First-principles data

EAM (force field) gives Au7Cu (C2/m) (remark: without LO-TO splitting) an ω_max(Γ) of 155 cm-1.
SevenNet-l3i5 (machine-learned potential) gives NaLaVO4 (I4mm) an atomic volume of 13.1 Å³/atom.
WC gives Al4P3As (Amm2) a calculated minimum direct energy gap of 1.333 eV.
vdW-DF-C09 predicts that InGaAsSb (R3m) has an atomic volume of 29.3 Å³/atom.
DFT (PBE) predicts that CoSi (F-43m) has a density of 4.393 g/cm³, an avg. NN distance rNN of 2.202 angstrom, a lattice parameter a of 5.086 angstrom and a shortest interatomic distance involving Co of 2.202 angstrom. Measurements on CoSi (P213) find a density of 6.57 g/cm³.
WC gives Hf3VCN3 (Amm2) (non-spin-polarized) (remark: doubtful: it includes the strain energy of another functional's geometry) an energy difference E − EFM (reference initialized as FM) of 7.93 meV per V atom.
rSCAN gives Hf2Nb2Mo2C5 (Cm) (+1.6% biaxial strain parallel to (001)) a D(E) averaged from about 0.4 eV below to about 0.4 eV above EF of 0.342 states/eV per atom.
DFT (PBEsol) predicts that SiC (P3m1) (+1.2% biaxial strain parallel to (10-10)) (remark: without LO-TO splitting) has an ω_max(Γ) of 900 cm-1. Experiment gives unstrained SiC (3-layer polytype, F-43m) a highest zone-centre phonon of 795 cm⁻¹ (Raman).
MACE-MPA-0 (machine-learned potential) gives Zr3W2Si3 (P6_3/mcm) an atomic volume of 16.9 Å³/atom.
GLLB-SC predicts that InGa4YN6 (P3m1) has an average electron effective mass of 0.18 mₑ.
DFT (PBE) gives SnSiO4 (Cmmm) (-4.5% biaxial strain parallel to (100)) (remark: without LO-TO splitting) an ω_max(Γ) of 908 cm-1.
DFT (r2SCAN) predicts that SnGeSi (Imm2) (-0.8% biaxial strain parallel to (100)) has a d_max from Sn to its first coordination shell of 2.748 angstrom and an ε⊥ (normal to the (100) plane) of 0.430 %.